Compound	Symmetry	System	experiment	Theory	Remark	Result
Ga2Mo2Ti(100) surface	P4/mbm, tetragonal	t_film = 6.7 Å	-	DFT-PBEsol	-	density of states within about 0.2 eV of the Fermi level 0.892 states/eV per atom
Nb5IrRh4	P4/mmm	(101) surface, 5.6 Å film	-	hybrid DFT (HSE06)	-	density of states within about 0.2 eV of the Fermi level 0.581 states/eV per atom
FeIr5	Cm	(010) surface, 5.4 Å film	-	DFT (LDA)	-	density of states within about 0.2 eV of the Fermi level 1.504 states/eV per atom; spin polarisation near the Fermi level 2.09 %; largest spin moment on one atom 2.915 μB
Mo3Ti5(110) surface	P4/mmm, tetragonal	t_film = 6.7 Å	-	hybrid DFT (HSE06)	-	density of states within about 0.2 eV of the Fermi level 0.962 states/eV per atom
Al2CrV3C2	P3m1, trigonal	-	-	hybrid DFT (HSE06)	-	density of states within about 0.2 eV of the Fermi level 0.414 states/eV per atom
AgZr2Hf	P4/mmm, tetragonal	-	-	DFT (LDA)	-	density of states within about 0.2 eV of the Fermi level 0.771 states/eV per atom
Sc6AsS5	C2/m	(010) surface, 5.5 Å film	-	BEEF-vdW	-	density of states within about 0.2 eV of the Fermi level 0.580 states/eV per atom
MnKSb	P4/nmm, tetragonal	-	ordered moment = 4.1 μB (powder, for Mn, 11 K, neutron diffraction)	SCAN+rVV10	not the ground state	density of states within about 0.2 eV of the Fermi level 0.477 states/eV per atom; spin polarisation near the Fermi level -55.36 %; largest spin moment on one atom 4.168 μB
Cu6TaTi2(11-20) surface	P6/mmm, hexagonal	t_film = 10.9 Å	-	DFT-PBEsol	-	density of states within about 0.2 eV of the Fermi level 0.758 states/eV per atom
V2Ti(10-10) surface	P63/mmc, hexagonal	t_film = 8.7 Å	-	r²SCAN+D3(BJ)	-	density of states within about 0.2 eV of the Fermi level 1.404 states/eV per atom
SnPd2Sc(10-10) surface	P63/mmc, hexagonal	t_film = 3.9 Å	-	DFT-PBEsol	-	density of states within about 0.2 eV of the Fermi level 0.602 states/eV per atom
NiRu3Y4	-	(100) slab, ~7 Å thick ({110} of the parent cubic lattice), outermost Ni replaced by Pt	-	hybrid DFT (HSE06)	-	density of states within about 0.2 eV of the Fermi level 0.710 states/eV per atom
HfTi4C5	I4/m	(100) surface, 10.3 Å film	-	hybrid DFT (HSE06)	-	density of states within about 0.2 eV of the Fermi level 0.119 states/eV per atom
VSiSb(100) surface	P4/nmm, tetragonal	t_film = 5.3 Å	-	hybrid DFT (HSE06)	doubtful	density of states within about 0.2 eV of the Fermi level 0.259 states/eV per atom
AlAu2Ti5(100) surface	I4/mmm, tetragonal	t_film = 4.0 Å	-	hybrid DFT (HSE06)	-	density of states within about 0.2 eV of the Fermi level 0.938 states/eV per atom
Y3Sb2Se(11-20) surface	P-3m1, trigonal	t_film = 6.4 Å	-	HISS+SOC	-	density of states within about 0.2 eV of the Fermi level 0.345 states/eV per atom